Calculations on ordered In₀.₆Al₀.₄P₀.₂Sb₀.₈ (space group Cm, No. 8) with DFT-PBEsol (remark: doubtful: the gap is so narrow that the bands may be inverted) yield a reciprocal of the direction-averaged inverse hole effective mass of 0.059 m_0.

With DFT (r2SCAN), we obtain for ordered AlTa₀.₅Nb₀.₅O₄ (space group Cm, No. 8) ((100) plane strained biaxially by -3%) a maximum first-shell bond length around niobium of 2.243 angstrom and an out-of-plane strain ε⊥ for the (100) orientation of 2.886 %.

Calculations on Ni5Au2Sn (space group I4/mmm) with DFT (r2SCAN) yield an electronic DOS in a window of about ±0.2 eV centered on the Fermi energy of 0.866 states/eV per atom.

With DFT (LDA), we obtain for C₁₄H₁₀N₄O₄ (space group P1̄, No. 2) (uniaxial [100] strain of -1.6%) an electron band mass of 3.40 m_0.

With DFT (r2SCAN), we obtain for B1 CaO a GH of 82.12 GPa, a VRH Young's modulus of 199.7 GPa, a C11 of 234.6 GPa, a C12 of 58.40 GPa and a C44 of 78.35 GPa. Experiment gives it a shear modulus of 81 GPa, a Young's modulus of 181 GPa (polycrystal, 273 K), a C11 of 226 GPa, a C12 of 62.4 GPa (298 K, quoted from Dragoo and Spain) and a C44 of 81 GPa (single crystal, single-crystal ultrasonics).

With DFT-PBEsol, we obtain for ε-Ti2N (space group P42/mnm) (+1.2% biaxial strain in the (100) plane) an average volume per atom of 12.2 Å^3/atom. Experiment gives unstrained Ti2N (P42/mnm) a volume of 12.37 Å³/atom (diffraction).

With HSE06+D3(BJ), we obtain for V₂Te₉ (space group C2/c, No. 15) a calculated band gap of 0.69 eV.

Calculations on Zn₅SnS₃TeSe₂ (space group Cm, No. 8) with PET-OMat-S (machine-learned potential) yield a lowest q = 0 optical phonon frequency ν_opt (minus sign if imaginary) of 25.14 cm-1.

Calculations on LiGeNO (space group Pmmn) with TASK (remark: doubtful) yield a reciprocal of the direction-averaged inverse hole effective mass of 0.770 m_0.

Calculations on MnCuRb₂Cl₆ (space group P3̄m1, No. 164) with MACE-MPA-0 (machine-learned potential) yield an average volume per atom of 26.9 Å^3/atom.

Calculations on Fe₄Se₅ (space group Cmcm, No. 63) with DFT-PBEsol (remark: not the ground state) yield a crystal density of 7.372 g/cm3, a mean NN distance of 2.368 angstrom, an a-axis length of 3.181 angstrom, a b-axis lattice constant of 11.66 angstrom, a cell parameter along the c axis of 15.02 angstrom and a first-shell ⟨d⟩ at the Se site of 2.419 angstrom.

Calculations on TiSc₂C₂ (space group C2/m, No. 12) with DFT (r2SCAN) yield a Ti-site bond length averaged over the 3 nearest neighbours of 2.079 angstrom.

Calculations on Hf₅Se₃S (space group Cm, No. 8) with DFT (LDA) (remark: doubtful: it includes the strain energy of another functional's geometry) yield an E_f of -1.13 eV/atom.

With DFT (LDA), we obtain for Sn₂HfS₂Se₄ (space group P3m1, No. 156) an average volume per atom of 23.5 Å^3/atom.

With PBEsol+D3(BJ), we obtain for GeS₂ (space group P4₂/nmc, No. 137) (under 1 GPa) (remark: doubtful: it relaxed to a cell whose proportions differ from the given one's by over 8%) an electron band mass of 0.21 m_0.

Calculations on Al₂InScCu₄S₄Se₄ (space group C2, No. 5) ((100) biaxial strain, ε∥ = +2%, ε⊥ = 0) with DFT (r2SCAN) (remark: doubtful) yield a reciprocal of the direction-averaged inverse hole effective mass of 0.888 m_0.

Calculations on Re4Fe2PtPd3 (space group P4mm) with hybrid DFT (HSE06) yield a magnetic moment of 0.52 μ_B/atom.

Calculations on NbYN₂ (space group P3m1, No. 156) (P3m1 site ordering, fraction of unlike pairs = 25%) with hybrid DFT (HSE06) yield a calculated band gap of 0.00 eV.

Calculations on WV₂HfO₁₀ (space group P4, No. 75) with DFT (r2SCAN) (remark: doubtful) yield an electron band mass of 1.06 m_0.

Calculations on hcp Ni with r2SCAN+rVV10 yield an electronic DOS in a window of about ±0.2 eV centered on the Fermi energy of 1.535 states/eV per atom, an average electron speed at the Fermi level of 2.548 10⁵ m/s, a spin polarization near the Fermi level of -81.16 %, a GH of 91.77 GPa, a VRH Young's modulus of 240.5 GPa and a largest on-site spin moment of 0.749 μ_B. Experimentally, Ni (Fm-3m) has a shear modulus of 77 GPa (approximate) and a Young's modulus of 207 GPa (bulk). Experimentally, Ni (fcc, Fm-3m) has an ordered moment of 0.6 μB (for Ni, 0 K, neutron diffraction).

Calculations on Sn₄CuPd (space group P4/mmm, No. 123) with PET-OMat-S (machine-learned potential) yield an average volume per atom of 23.2 Å^3/atom.

Calculations on PbFe₇ (space group I4/mmm, No. 139) with SCAN yield an electronic DOS in a window of about ±0.2 eV centered on the Fermi energy of 0.584 states/eV per atom, a spin polarization near the Fermi level of -39.23 % and a largest on-site spin moment of 2.735 μ_B.

With DFT (r2SCAN), we obtain for NbTaN (space group Cm, No. 8) ((001) plane strained biaxially by +0.75%) a maximum first-shell bond length around tantalum of 2.166 angstrom and an out-of-plane strain ε⊥ for the (001) orientation of -0.608 %.

Calculations on Ta2NbW5 (space group Fmmm) with DFT-PBEsol yield an average volume per atom of 16.3 Å^3/atom.

Calculations on Al₂AuSrGe (space group I4mm, No. 107) (under 1 GPa) with hybrid DFT (HSE06) yield a calculated band gap of 0.00 eV.

With DFT (r2SCAN), we obtain for TiZr3Pt4 (space group Pmmm) a crystal density of 12.65 g/cm3, a mean NN distance of 2.742 angstrom, an a-axis length of 3.360 angstrom, a b-axis lattice constant of 4.486 angstrom and a first-shell ⟨d⟩ at the Pt site of 2.970 angstrom.

With hybrid DFT (HSE06), we obtain for Cd3Y4Fe2 (space group P2/m) (spins ferromagnetic) a magnetic moment of 0.37 μ_B/atom.

With DFT (LDA), we obtain for LuHBrI (space group P3m1, No. 156) (remark: doubtful: it includes the strain energy of another functional's geometry) an E_f of -1.60 eV/atom.

With r2SCAN-L, we obtain for Pt2SnSi (space group P21/m) (remark: doubtful: it includes the strain energy of another functional's geometry) an E_f of -0.52 eV/atom.

With DFT (r2SCAN), we obtain for HfZnBi (space group I4/mmm) a crystal density of 11.22 g/cm3, a mean NN distance of 2.912 angstrom, an a-axis length of 4.342 angstrom, a cell parameter along the c axis of 14.22 angstrom and a Hf-site bond length averaged over the 12 nearest neighbours of 3.035 angstrom.

Calculations on normal spinel Al₂MgO₄ (uniaxial [111] strain of -0.75%) with HSE06+BSE yield a reflectance at 589 nm of 7.786 % and a refractive index at 589 nm of 1.774. In the lab, unstrained Al2MgO4 (cubic spinel, Fd-3m) shows a refractive index of 1.72 (ceramic).

Calculations on Ta₂PbBaO₆ (space group P4/mmm, No. 123) with hybrid DFT (HSE06) yield an electronic DOS in a window of about ±0.2 eV centered on the Fermi energy of 0.214 states/eV per atom.